La2ScLuO6 [Pm], under uniaxial strain of +1% in the [001] direction
functional: GGA-PBE
cell volume per atom: 14.8 Å³/atom

L12 Ni3Fe
functional: LDA
cell volume per atom: 10.3 Å³/atom
expt.: volume = 11.14 Å³/atom (diffraction)

SnTiS2Se2 [P3m1], +0.5% biaxial strain in the (0001) plane
functional: rVV10
cell volume per atom: 23.5 Å³/atom

potassium indium diphosphate [C2]
functional: MACE-MPA-0 (machine-learned potential)
cell volume per atom: 16.8 Å³/atom
expt.: KInP2O7 (P21/c): volume = 14.16 Å³/atom (293 K, diffraction)

TaGe [F-43m]
functional: LDA
cell volume per atom: 23.6 Å³/atom

ordered Cd0.5Zn0.5S0.5Se0.5 [Cm]
functional: LDA
cell volume per atom: 23.0 Å³/atom

rutile (titanium dioxide), (001) in-plane biaxial strain of +2.25%
functional: GFN1-xTB (tight binding)
cell volume per atom: 9.6 Å³/atom
expt.: unstrained TiO2 (P42/mnm): volume = 10.40 Å³/atom (diffraction)

LaZr3Si4 [Pm], (001) in-plane biaxial strain of -2.25%
functional: GGA-PBE
cell volume per atom: 19.2 Å³/atom

SbAuNAs [R3m], at 3 GPa
functional: LDA
cell volume per atom: 19.8 Å³/atom

ordered TiW0.5Mo0.5Si2 [Pmm2]
functional: MACE-MPA-0 (machine-learned potential)
remark: doubtful: it relaxed to a cell whose proportions differ from the given one's by over 8%
cell volume per atom: 14.4 Å³/atom

ordered Cd0.5Zn0.5Se0.5Te0.5 [P3m1]
functional: WC
cell volume per atom: 28.6 Å³/atom

8H-silicon carbide [P6_3mc]
functional: PET-OMAD-S (machine-learned potential)
cell volume per atom: 10.3 Å³/atom
expt.: volume = 10.34 Å³/atom (8-layer polytype, diffraction)

SnWO5 [I4mm]
functional: r2SCAN+D3(BJ)
cell volume per atom: 18.4 Å³/atom

CuPt-ordered InP0.5As0.5 [R3m]
functional: GGA-PBEsol
cell volume per atom: 26.6 Å³/atom

WMo3N4 [P-3m1], +1% uniaxial strain along [1-100]
functional: LDA
cell volume per atom: 9.7 Å³/atom

ZrTiBr3Cl3 [P31m], -0.5% biaxial strain in the (0001) plane
functional: PBE+D3(BJ)
cell volume per atom: 27.1 Å³/atom